First-principles data

With r2SCAN, we obtain for Heusler Co2MnSn a volume of 13 Å³/atom. As measured, it has a volume of 13.57 Å³/atom (diffraction).

Calculations on bcc potassium with r2SCAN yield a volume of 76 Å³/atom. In experiments on it, the volume is 71.77 Å³/atom (66 K, diffraction).

With optB88-vdW, we obtain for aluminum nitride a volume of 11 Å³/atom. Experiment gives it a volume of 10.43 Å³/atom (diffraction).

With PBE+U, we obtain for cubic potassium manganese fluoride a volume of 16 Å³/atom. Measurements on KMnF3 (Pm-3m) find a volume of 14.68 Å³/atom (240 K, diffraction).

With r²SCAN+rVV10, we obtain for ferroelectric lithium tantalate a volume of 10 Å³/atom. Experimentally, it has a volume of 10.57 Å³/atom (293 K, diffraction).

Calculations on orthorhombic lead tetraborate [Pmn21, no. 31] with MACE-MPA-0 (a learned potential that was trained on PBE), at its own relaxed structure and not DFT's yield a volume of 9 Å³/atom. In the lab, it shows a volume of 8.58 Å³/atom (293 K, diffraction).

With LDA, we obtain for monoclinic Eu1 K1 P1 Se4 [P21/m, no. 11] a volume of 26 Å³/atom. As measured, Eu1 K1 P1 Se4 (P21/m) has a volume of 29.30 Å³/atom (173 K, diffraction).

Calculations on cubic Ni1 Sc1 [Pm-3m, no. 221] with vdW-DF2 yield a volume of 17 Å³/atom. As measured, it has a volume of 15.94 Å³/atom (diffraction).